Calculated properties

Crystal & Space group & Theory & Result & lab value \\
\hline
La3GaBr3 & Pm-3m, #221 & r2SCAN+rVV10 & computed energy gap 0.0 eV & - \\
LaZn5 & P6/mmm & r2SCAN meta-GGA & atomic volume 18 Å3/atom & volume = 18.36 Å³/atom (296 K, diffraction) \\
iron mononitride & F-43m, #216 & r2SCAN meta-GGA & saturation magnetisation μ_0M_s 0.00 T; ferromagnetic stabilization energy relative to the lowest competing magnetic order -261 meV per magnetic atom & - \\
ordered Cd0.5Zn0.5Cr2S4 & F-43m, #216 & r2SCAN meta-GGA & magnetic moment 0.9 μB per atom & - \\
CaTi2Ga4 & I4/mmm, #139 & DFT (PBE) & E_form -0.4 eV atom⁻¹ & - \\
BaFeGaO4 & C2 & r2SCAN+rVV10 & E_form -2.3 eV atom⁻¹ & - \\
B1 potassium hydride & - & r2SCAN meta-GGA & mass per unit volume 1.47 g cm⁻³; formation energy ΔEcp relative to the most competing phases -90 meV atom⁻¹; E_coh per atom 1.88 eV atom⁻¹ & density = 1.43 g/cm³ (rock salt, X-ray density), cohesive energy = 88 kcal/mol (atomization energy per formula unit) \\
KCrTe2 & R3m, #160 & r2SCAN meta-GGA & maximum local magnetic moment 3.25 μ_B; saturation magnetisation μ_0M_s 0.29 T; ferromagnetic stabilization energy relative to the lowest competing magnetic order 0.0 meV per magnetic atom & - \\
LiLaVO4 & P4/nmm & r2SCAN+U & maximum local magnetic moment 0.70 μ_B; saturation magnetisation μ_0M_s 0.00 T; ferromagnetic stabilization energy relative to the lowest competing magnetic order -63 meV per magnetic atom & - \\
Fe2Ga2S5 & P63/mmc, #194 & r2SCAN+rVV10 & maximum local magnetic moment 3.32 μ_B; saturation magnetisation μ_0M_s 0.00 T; modulus of the electron spin polarization P(EF) 0.0 % & - \\
monoclinic CuF2 & P21/c & HSE06 hybrid DFT & computed smallest direct gap 4.90 eV; mass per unit volume 4.75 g cm⁻³ & density = 4.85 g/cm³ \\
Ba3Sn2O5(OH)4 & C2, #5 & r2SCAN+rVV10 & E_form -2.1 eV atom⁻¹ & - \\